{"formula": "BiSbO4", "sg": "P21/c", "xc": "HSE06@PBE", "calculated E_g^dir [eV]": 2.644}
{"formula": "KSc2CuO4", "sg": "C2/m", "xc": "PBEsol", "calculated E_g^dir [eV]": 2.780}
{"formula": "Ti3NbSi2Pb2", "sg": "Pmmm", "case": "at 16 GPa", "xc": "r2SCAN", "volume per atom [Å³ per atom]": 16.3}
{"formula": "Cd2MgF6", "sg": "P-3m1", "xc": "LDA", "E_form [eV/atom]": -2.92}
{"formula": "NiO", "sg": "Fm-3m", "case": "biaxially strained by +0.75% in the (001) plane", "xc": "TPSS", "remark": "not the ground state", "N(E) within ~0.2 eV of E_F [states/eV per atom]": 0.253, "Fermi velocity averaged over the Fermi surface [10⁵ m/s]": 2.455, "spin polarization near E_F [%]": 17.45, "max. atomic spin moment m_s [Bohr magnetons]": 1.608, "measured": "unstrained NiO (rock salt, Fm-3m): ordered moment 2 μB (for Ni)"}
{"formula": "rutile GeO2", "sg": "P42/mnm", "xc": "PBE", "volume per atom [Å³ per atom]": 9.7, "measured": "volume 9.20 Å³/atom (diffraction)"}
{"formula": "CsPbCl3", "sg": "I4/mcm", "xc": "PBE", "volume per atom [Å³ per atom]": 36.7, "measured": "CsPbCl3 (Pm-3m): volume 35.22 Å³/atom (diffraction)"}
{"formula": "ZnMnTe2", "sg": "Pmmm", "case": "biaxially strained by +1.5% in the (010) plane", "xc": "optB88-vdW", "N(E) within ~0.4 eV of E_F [states/eV per atom]": 0.248, "max. atomic spin moment m_s [Bohr magnetons]": 4.164, "ΔE vs. the undeformed cell [meV atom⁻¹]": 3.598, "average in-plane normal stress (+ tensile, − compressive) [GPa]": 1.450}
{"formula": "GeInSbTe4", "case": "sheet, fixed GeBiSbTe4 cell", "xc": "PBEsol", "calculated band gap [eV]": 0.41}
{"formula": "SrCa6Ge", "sg": "P4/mmm", "xc": "SevenNet-0 (machine-learned potential)", "min. optical phonon freq. at Γ (imag. as negative) [cm⁻¹]": 13.49}
{"formula": "MoRu", "sg": "P4/mmm", "case": "fixed NbRu cell", "xc": "PBEsol", "N(E) within ~0.2 eV of E_F [states/eV per atom]": 1.622, "Fermi velocity averaged over the Fermi surface [10⁵ m/s]": 3.947}
{"formula": "HfSi4C5", "sg": "P3m1", "xc": "PET-OMAD-S (machine-learned potential)", "min. optical phonon freq. at Γ (imag. as negative) [cm⁻¹]": 40.04}